Calculated properties

Q: What does revPBE+D3 give for orthorhombic PbCsBr3 (remark: of the electrons alone, at long wavelengths)?
A: The refractive index (RI) is 2.06 and the birefringence δ is 0.0335.

Task: estimate the DFT-HSE06 result for CdCl2-type CoCl2 (r2SCAN-D4 optimized structure) (remark: on the structure from r²SCAN+D4, of the electrons alone, at long wavelengths).
Answer: refractive index (RI) 1.84 and birefringence δ 0.204
When it is measured, the refractive index is 1.51 (at 630 nm).

Task: estimate the BLYP result for AlPrO3 (R-3c) (remark: of the electrons alone, at long wavelengths).
Answer: refractive index (RI) 2.12 and birefringence δ 0.0253

Task: estimate the DFT-HSE06 result for B2 TlBr (remark: of the electrons alone, at long wavelengths).
Answer: refractive index (RI) 2.27 and birefringence δ 0.000
Experimentally, it has a refractive index of 2.371.

Q: What does r2SCAN+D3 give for rock-salt CaS (Fm-3m) (remark: of the electrons alone, at long wavelengths)?
A: The refractive index (RI) is 2.15 and the birefringence δ is 0.000.

Q: What does PBE0 give for trigonal Se (P3221) (remark: of the electrons alone, at long wavelengths)?
A: The refractive index (RI) is 2.29 and the birefringence δ is 0.755.
As measured, Se (P3221) has a refractive index of 2.9 (hexagonal, at 4000 nm, in the basal plane) and a size of the birefringence of 1.04 (trigonal).

Q: What does DFT-r2SCAN give for BaEr2ZnO5 (Pnma) (on the r2SCAN+rVV10 structure) (remark: of the electrons alone, at long wavelengths)?
A: The refractive index (RI) is 2.05 and the birefringence δ is 0.0189.

Task: estimate the r2SCAN+rVV10 with independent particles and HSE06's gap result for InBr (Cmcm) (geometry optimized at the r²SCAN+rVV10 level) (remark: at long wavelengths).
Answer: refractive index (RI) 2.72 and birefringence δ 0.316

Task: estimate the DFT (LDA) result for Mo3Al2O12 (P21/c) (remark: of the electrons alone, at long wavelengths).
Answer: refractive index (RI) 1.82 and birefringence δ 0.0236

Q: What does r2SCANh give for alpha-Bi2O5Se (Aem2) (remark: of the electrons alone, at long wavelengths)?
A: The refractive index (RI) is 2.10 and the birefringence δ is 0.124.

Task: estimate the DFT (LDA) result for frankdicksonite (BaF2) (remark: of the electrons alone, at long wavelengths).
Answer: refractive index (RI) 1.57 and birefringence δ 0.000
When it is measured, the refractive index is 1.472 (powder, at 589 nm, grain immersion).

Q: What does PBE+D3 give for phenakite-type MoLi2O4 (remark: of the electrons alone, at long wavelengths)?
A: The refractive index (RI) is 1.70 and the birefringence δ is 0.00414.